Computed values

## AuTlI4 (space group P21/c), sheet, 1 layer
rev-vdW-DF2 results
E_vac − E_CBM: 5.4 eV

## fcc Ir
DFT (r2SCAN) results
electronic density of states near the Fermi level (within about 0.4 eV): 0.949 states/eV per atom
free-carrier plasma energy averaged over all directions: 10.55 eV
direction-averaged ρλ: 3.768 10⁻¹⁶ Ω m²
lab value: Ir (Fm-3m): product of resistivity and mean free path = 3.8 10⁻¹⁶ Ω m² (film, 295 K, by Fuchs' model, Fuchs-Sondheimer fit of resistivity against thickness)

## bcc Ti
DFT-PBE results
electronic density of states near the Fermi level (within about 0.4 eV): 2.169 states/eV per atom

## cubic HgTe (110) (space group F-43m), 13.8 Å film
DFT-PBE results
E_vac − E_CBM: 4.1 eV
lab value: HgTe (F-43m): electron affinity = 5.5 eV